DFT results

Ca3ZnO [Pm-3m], +2% biaxial strain in the (110) plane, other dimensions held
functional: PBEsol
N(E) within ~0.2 eV of EF: 0.652 states/eV per atom
energy relative to the unstrained structure: 6.326 meV/atom
average of the two in-plane principal stresses (tension taken as positive): 2.270 GPa

tetragonal Fe4Pt5Ni [P4/mmm]
functional: r2SCAN
ΔHf: -0.3 eV per atom

tetragonal EuSrTi2O6 [I-42m]
functional: LDA
computed energy gap: 0.0 eV

tetragonal CuIn3P2Te2 [P-4m2]
functional: r2SCAN
modulus of rigidity (Hill average): 27.38 GPa
isotropic Young's modulus in the Voigt–Reuss–Hill (VRH) scheme: 70.92 GPa
single-crystal elastic constant C11: 100.9 GPa
single-crystal elastic constant C12: 25.99 GPa
single-crystal elastic constant C13: 45.86 GPa

tetragonal YRh2GaPb [P4/nmm]
functional: HSE06
remark: doubtful: it relaxed to a cell whose proportions differ from the given one's by over 8%
atomic volume: 20 Å3/atom

orthorhombic Ba3SiO [Imma]
functional: LDA
atomic volume: 29 Å3/atom

rhombohedral Sc2FeVO6 [R3], -1.6% biaxial strain in the (0001) plane
functional: PBEsol
remark: doubtful
magnetic moment: 0.3 Bohr magnetons per atom

corundum-type In2O3 [R-3c], +4.5% shear strain between [1-100] and [11-20]
functional: HSE06
computed minimum direct energy gap: 2.703 eV
energy relative to the unstrained structure: 5.912 meV/atom
shearing stress (τ): 3.284 GPa
expt.: unstrained In2O3 (cubic bixbyite, Ia-3): band gap = 2.9 eV

hexagonal EuHgPb [P6_3mc]
functional: PBEsol+U
N(E) within ~0.2 eV of EF: 0.190 states/eV per atom
spin polarisation in the vicinity of the Fermi level: 35.44 %
maximum local spin moment: 6.755 μB

SiGe3 [P3m1], +1.5% biaxial strain in the (0001) plane
functional: PBEsol
atomic volume: 23 Å3/atom

trigonal TiRu3CN3 [P3m1], on the lattice of TiNb3CN3
functional: r2SCAN
N(E) within ~0.2 eV of EF: 0.768 states/eV per atom

orthorhombic Nb2WVO8 [Cmmm]
functional: r2SCAN
remark: not the ground state
atomic volume: 11 Å3/atom

monoclinic C6H21BN3P [Cc]
functional: HSE06+D3(BJ)
computed minimum direct energy gap: 6.238 eV

tetragonal Hf4CuNi3Ge8 [I-42m]
functional: PET-OMat-S (machine-learned potential)
atomic volume: 16 Å3/atom

SC16 GaAs [Pa-3], +2.4% biaxial strain in the (001) plane
functional: PET-OMat-S (machine-learned potential)
atomic volume: 23 Å3/atom
expt.: unstrained GaAs (F-43m): volume = 22.59 Å³/atom (diffraction)

tetragonal lead dioxide (PbO2) [I4_1/amd], +3% biaxial strain in the (100) plane, other dimensions held
functional: optB88-vdW
N(E) within ~0.2 eV of EF: 0.670 states/eV per atom

monoclinic Ca2LaRuO6 [C2/m]
functional: r2SCAN
hole conductivity effective mass (directional harmonic mean): 3.200 m0
maximum local spin moment: 2.120 μB

AuCd-type MoPt, -1% uniaxial strain along [100]
functional: WC
computed energy gap: 0.0 eV

monoclinic Ba3Sr3Pb2SbGe3 [C2], +2% biaxial strain in the (010) plane
functional: r2SCAN
a-axis length: 10.52 angstrom
b lattice parameter: 12.11 angstrom
c-axis lattice parameter: 6.906 angstrom
density: 5.520 g/cm^3
mean nearest-neighbour (NN) spacing: 3.206 angstrom
minimum first-shell coordination distance d_min of Ge: 2.902 angstrom

CdTlSbS [R3m]
functional: MACE-MPA-0 (machine-learned potential)
bulk modulus K: 39 GPa

θ-alumina [C2/m], +1.12% shear strain between [100] and [010]
functional: HSE06
computed minimum direct energy gap: 6.890 eV
hole conductivity effective mass (directional harmonic mean): 4.196 m0
energy relative to the unstrained structure: 0.463 meV/atom
shearing stress (τ): 1.482 GPa
expt.: unstrained Al2O3 (α, R-3c): band gap = 8.8 eV (300 K)

BaAgAlF6 [P312], at 1.5 GPa
functional: LDA
CBM effective mass: 0.59 m0

monoclinic AgCuO2 [P2_1/c]
functional: WC
remark: doubtful: it includes the strain energy of another functional's geometry
ΔHf: -0.3 eV per atom

tetragonal MgPb4Se4Te [I4mm]
functional: HSE06
remark: doubtful: it includes the strain energy of another functional's geometry
ΔHf: -0.7 eV per atom

Mo4S7Te [P3m1]
functional: rVV10
density: 5.246 g/cm^3
mean nearest-neighbour (NN) spacing: 2.467 angstrom
a-axis length: 3.261 angstrom
c-axis lattice parameter: 25.30 angstrom
average distance from the Mo site to its 6 nearest neighbors: 2.480 angstrom

monoclinic Ag4Au5Cu [P2/m]
functional: HSE06
ΔHf: -0.1 eV per atom

cubic Mo7Ni [Im-3m]
functional: PBEsol
bulk modulus K: 270 GPa

hexagonal rubidium hexafluorouranate(IV) (Rb2UF6) [P-62m]
functional: PBEsol
bulk modulus K: 47 GPa

triclinic InCrBF6 [P1], spins parallel
functional: LDA+U
computed energy gap: 2.1 eV

tetragonal ordered AlP0.5Sb0.5 [I-42d], -1.6% uniaxial strain along [100]
functional: PBEsol
atomic volume: 24 Å3/atom

WC-type zirconium monotelluride
functional: r2SCAN
atomic volume: 24 Å3/atom
expt.: volume = 23.63 Å³/atom (diffraction)

tetragonal TiZnCd2 [P4/mmm], on the lattice of TiZnIn2
functional: r2SCAN
remark: doubtful
bulk modulus K: 73 GPa